Within r2SCAN, Sc3Rh2Ag (P4/mmm) is found to have a plasma frequency ω$_p$ of 4.75 eV, an rms band velocity at the Fermi level of 5.60 ×10⁵ m/s, a ρ$_{0λ}$ product of 12.8 ×10⁻¹⁶ Ω m², a lowest free-carrier plasma energy of 4.50 eV, a ħω_p (max) of 5.22 eV and a resistivity scaling figure of merit ρλ for the best axis of 11.4 ×10⁻¹⁶ Ω m².

CuH3O7STb (Pnma, No. 62) was studied in r2SCAN, where its site-projected moment m(Cu), neglecting 4f moments equals 0.70 μB.

Ta$_3$Nb$_2$Ru (Imma) was studied in r2SCAN, where its DOS at the Fermi level (SOC included) equals 0.77 per eV per atom and its cohesion energy calculated with SO coupling equals 7.11 eV/atom.

C6H6CuN5 (Pmmn) was studied in r2SCAN+rVV10 shifted to the HSE06 gap, where its energy at which direct absorption first reaches 1 per micrometre equals 5.04 eV, its calculated onset energy in excess of the band gap E$_g$ equals 0.22 eV, its energy at which direct absorption first reaches 10 per micrometre equals 5.15 eV, its absorption coefficient at 589 nm from direct transitions equals 0.00 per μm and its η$_{max}$ of an ideal 0.5 μm thick solar cell (direct transitions only) equals 0.0 %.

Sr$_3$LaV$_3$O$_{12}$ (Cm) was studied in r2SCAN, where its hole eff. mass (b direction) equals 2.8 m0 and its hole effective mass at 21° from [101] equals 27 m0.

Within r2SCAN, Y$_2$AuGa$_2$ (C2/m) is found to have a first-neighbor distance r(Au–Ga) of 2.58 Å, a nearest-neighbour Ga–Ga distance of 2.58 Å and a first-neighbor distance r(Y–Ga) of 3.05 Å.

Within r2SCAN+rVV10 shifted to the HSE06 gap, Cs2P3 (Fddd) is found to have a n(0) of 2.45, a clamped-ion dielectric permittivity ε(∞) of 5.99, a refractive index at a wavelength of 589 nm of 3.28, a birefringence in the long-wavelength limit of 0.555, a Δn(589 nm) of 2.104 and an energy at which direct absorption first reaches 1 per micrometre of 1.90 eV.

Within r2SCAN shifted to the HSE06 gap, Na$_3$PaO$_4$ (Fmmm) is found to have a refractive index at 589 nm for light polarized along a of 1.75, a n$_b$(589 nm) of 1.86 and a n (E ∥ c, λ = 589 nm) of 1.79.

CrRuIr6 (P4/mmm) was studied in r2SCAN, where its mean atoms-in-molecules (AIM) basin volume for Cr equals 8.8 Å3, its mean atoms-in-molecules (AIM) basin volume for Ru equals 12.4 Å3 and its mean atoms-in-molecules (AIM) basin volume for Ir equals 15.0 Å3.

Cs$_3$K$_2$AuBi$_2$ (R$\bar{3}$m) was studied in r2SCAN shifted to the HSE06 gap+SOC, where its n(0) equals 2.82, its clamped-ion dielectric permittivity ε(∞) equals 7.95, its refractive index at a wavelength of 589 nm equals 3.40, its birefringence in the long-wavelength limit equals 0.602, its Δn(589 nm) equals 0.943 and its energy at which direct absorption first reaches 1 per micrometre equals 1.25 eV.

chrysene (C$_{18}$H$_{12}$) was studied in r2SCAN+rVV10, where its ΔH$_f$ equals 0.01 eV/atom. When C18H12 (C2/c) is measured, the formation enthalpy is 145 kJ/mol (298.15 K, combustion calorimetry).

Within r2SCAN+rVV10, Ag$_2$GeTeS$_2$ (Imm2) is found to have a VB1–VB2 splitting of 0.33 eV.